First-principles data

rhombohedral AgPO3 (space group R3m, rhombohedral); r2SCAN; volume 13.7 Å³ per atom [measured: AgPO3 (P21/c): volume = 13.11 Å³/atom (diffraction)]
Sc4Se3Te3 (space group C2); PBEsol; volume 25.1 Å³ per atom